Ag2Cu5 (I4/mmm), started as I4/mmm / EAM (force field) / atomic volume: 13.3 Å³/atom
C12H4I4O2S4 (P-1), -1% biaxial strain in the (100) plane / rVV10 / atomic volume: 16.5 Å³/atom; vs lab value: unstrained C12H4I4O2S4 (P-1): volume 17.76 Å³/atom (300 K, diffraction)
monoclinic Al3BNP3 (#8), -2% biaxial strain in the (010) plane / PET-MAD-S 1.6 (machine-learned potential) / atomic volume: 15.2 Å³/atom
triclinic Al4S4BrClI2 (#1) / rev-vdW-DF2 / atomic volume: 27.6 Å³/atom
orthorhombic La2Pd2Ag (#65) / DFT (PBEsol) / atomic volume: 23.5 Å³/atom
trigonal Ti2W7 (#164), +3.6% uniaxial strain along [1-100] / DFT (PBEsol) / atomic volume: 15.7 Å³/atom
monoclinic Ge3S4Te2 (#12) / optB88-vdW / atomic volume: 25.7 Å³/atom
TaP (I41md), -0.8% uniaxial strain along [110] / OFR2 / atomic volume: 15.6 Å³/atom
Sc4GeTe3 (Cmmm), Cmmm order / DFT (PBEsol) / atomic volume: 23.6 Å³/atom
hexagonal NiVSb2 (#194) / MACE-MPA-0 (machine-learned potential) / atomic volume: 19.1 Å³/atom
SnGe3Se3Te (Amm2), +1% biaxial strain in the (100) plane / r2SCAN meta-GGA / atomic volume: 25.6 Å³/atom
monoclinic ZnCdSn4O6 (#6) / DFT (PBEsol) / atomic volume: 17.4 Å³/atom